Calculations on Cd$_{3}$Cs$_{2}$Te$_{4}$ [Ibam] with r²SCAN+rVV10 yield a calculated band gap of 2.17 eV. Experiment gives it a band gap of 2.45 eV (direct).

Calculations on Cs2ThI3Cl3 [P31m] with HSE06 yield a calculated band gap of 4.84 eV.

With HSE06, we obtain for Mg$_{4}$N$_{2}$S [P2/m] a calculated band gap of 0.26 eV.

Calculations on LiSrF3 [Pm-3m] with HSE06 yield a calculated band gap of 9.51 eV.

Calculations on ThTeSe [R$\bar{3}$m] with HSE06 yield a calculated band gap of 2.35 eV.

Calculations on ZrCuRbS$_{3}$ [P2$_{1}$/m] with HSE06 yield a calculated band gap of 1.28 eV. In experiments on ZrCuRbS3 (Cmcm), the band gap is 1.44 eV (diffuse reflectance).

Calculations on 1T-ZrTe$_{2}$ [P$\bar{3}$m1] with PBE yield a calculated band gap of 0.00 eV.

With r²SCAN, we obtain for CeScPaO6 [Imm2] (no spin) a calculated band gap of 2.36 eV.

Calculations on Mg$_{8}$RbSe$_{8}$Br [Imm2] with r²SCANh yield a calculated band gap of 3.58 eV.

Calculations on Mg(OH)2·H2O [C2] with HSE06 yield a calculated band gap of 5.06 eV.

With HSE06, we obtain for Ba$_{2}$OICl [C2/m] a calculated band gap of 4.47 eV.

With HSE06, we obtain for Ta$_{2}$Hf$_{3}$Ca$_{2}$O$_{13}$ [P1] a calculated band gap of 5.09 eV.

With HSE06+D3, we obtain for ZrTiSe4 [P2/m] a calculated band gap of 0.07 eV.

With HSE06, we obtain for TmLuO3 [R-3] (remark: 4f levels left out) a calculated band gap of 5.95 eV.

With r²SCAN+rVV10, we obtain for Na$_{4}$P$_{2}$S$_{6}$ [C2/m] a calculated band gap of 3.21 eV.

Calculations on VMgO$_{2}$ [R$\bar{3}$m] with HSE06 yield a calculated band gap of 3.25 eV.